First-principles data

Formula  Symmetry  System  Theory  Result  measured
diamond (C)  -  uniaxial strain ∥ [001]: +0.8%  MEAM (force field)  cell volume per atom 5.6 A^3/atom  unstrained C (Fd-3m): volume = 5.67 Å³/atom (303 K, diffraction)
B2 CoAl  Pm-3m, #221  -1.6% (001) biaxial strain  DFT (PBE)  average DOS within approximately ±0.2 eV of the Fermi level 0.445 states/eV per atom; mean magnitude of the group velocity on the Fermi surface 3.171 10⁵ m/s; orientationally averaged unscreened plasma frequency 4.034 eV; ab-plane unscreened plasma frequency 3.859 eV; Drude plasma energy ħω_p along the c axis 4.364 eV; direction-averaged ρλ 14.72 10⁻¹⁶ Ω m²  -
RhCuIn2  P4/mmm  -  PET-OMat-S (machine-learned potential)  softest optical mode frequency at q = 0 (negative if unstable) 89.96 cm-1  -
C15 HfW2  -  -  PW91  calculated band gap 0.00 eV  -
rock-salt SrSe  Fm-3m  -  DFT-LDA  cell volume per atom 28.9 A^3/atom  volume = 30.23 Å³/atom (diffraction)
defect chalcopyrite CdGa2S4  I-4, #82  pressure: 3 GPa  HSE03  calculated min. direct gap 3.296 eV  CdGa2S4 (thiogallate, I-4) at ambient pressure: smallest direct gap = 3.25 eV (300 K, forbidden transition, optical)
LiH  Fm-3m  at 5 GPa  HSE06 hybrid DFT  calculated min. direct gap 3.963 eV  -
rocksalt LaP  Fm-3m, #225  -  DFT (PBEsol)  a-axis length 5.976 Å; theoretical density 5.287 g cm⁻³; mean distance to the closest neighbouring atom 2.988 Å; average nearest-neighbor distance around P (CN = 6) 2.988 Å  a = 6.013 Å (NaCl type), density = 5.18 g/cm³ (cubic, theoretical density)